Calculated properties

Crystal  Symmetry  lab value  Method  Remark  Result
cubic Laves phase SmRh2  -  saturation moment per atom = 0.11 μB (polycrystal, 2 K, vibrating sample magnetometry at 5 T)  PBE  4f moments left out  magnetization M 0.00 μ_B/atom
perovskite potassium nickel trifluoride  -  -  r2SCAN  -  C33 164 GPa; C44 38.5 GPa; C66 38.5 GPa
NiAs-type nickel(II) sulfide  -  -  optB86b-vdW  -  C33 220 GPa; C44 9.3 GPa; C66 19.3 GPa
wurtzite ZnO  P63mc  a = 3.25, c = 5.204 Å (bulk)  r2SCANh  -  cell parameter a 3.231 angstrom; c-axis length 5.195 angstrom
Tl3TaS4  I-43m  volume = 28.20 Å³/atom (diffraction)  HSE06  -  V/N 29.7 Å3/atom
Fe2P-type Pt2Ge  P-62m  -  PBE  -  V/N 15.9 Å3/atom
A15 trimolybdenum silicide  -  C44 = 130 GPa (single crystal, nanoindentation)  r2SCAN+rVV10  -  C33 509 GPa; C44 123 GPa; C66 123 GPa
C15 HfCo2  Fd-3m, no. 227  a = 6.918 Å (C15 Cu2Mg type)  rev-vdW-DF2  -  cell parameter a 6.810 angstrom
Na2CdGe2Se6  Cc, no. 9  -  HSE06  -  enthalpy of formation -0.70 eV atom⁻¹
zincblende boron phosphide  F-43m, no. 216  shear modulus = 136 GPa, Young's modulus = 362 GPa (polycrystal, nanoindentation), Poisson's ratio = 0.19, C11 = 315 GPa (cubic, single crystal, 298 K), C12 = 100 GPa (zincblende, 298 K, Brillouin scattering)  BEEF-vdW  -  shear modulus (isotropic average) 165 GPa; Young's modulus (isotropic average) 368 GPa; Poisson's ratio of a randomly oriented polycrystal 0.119; C11 342 GPa; C12 70.5 GPa; C13 70.5 GPa
skutterudite cobalt triantimonide  -  volume = 23.05 Å³/atom (diffraction)  HSE06  -  V/N 22.8 Å3/atom
wurtz-stannite Cu2CdSiS4  -  a = 7.6, b = 6.48, c = 6.25 Å (diffraction, on the paper's own axes)  revPBE+D3  -  cell parameter a 7.525 angstrom; cell length b 6.343 angstrom; c-axis length 6.199 angstrom